DFT results

| compound | space group | system | method | average volume per atom [Å3/atom] | expt. |
|---|---|---|---|---|---|
| TiAl3-type NbGa3 | - | -0.75% biaxial strain parallel to (001) | GGA-PBE | 16 | unstrained NbGa3 (I4/mmm): volume 15.65 Å³/atom (293 K, diffraction) |
| alpha-MoB2 | - | - | PET-OMAD-S (machine-learned potential) | 9 | volume 8.14 Å³/atom (diffraction) |
| IrCu | Pmmn | - | PET-OMAD-S (machine-learned potential) | 13 | - |
| Cr3Si-type Nb3Rh | - | - | SevenNet-l3i5 (machine-learned potential) | 17 | volume 16.73 Å³/atom (diffraction) |
| WC-type NbN | P-6m2 | - | r²SCAN | 11 | volume 10.44 Å³/atom (diffraction) |
| rhombohedral ScGaN2 | R-3m, No. 166 | - | GGA-PBEsol | 10 | - |
| CdTe | - | at 6 gigapascals | Stillinger-Weber (force field) | 29 | CdTe (F-43m) at ambient pressure: volume 34.01 Å³/atom (diffraction) |
| tetragonal SnSiO4 | I-4, No. 82 | -1.2% strain applied along the [001] axis | PET-OMat-S (machine-learned potential) | 18 | - |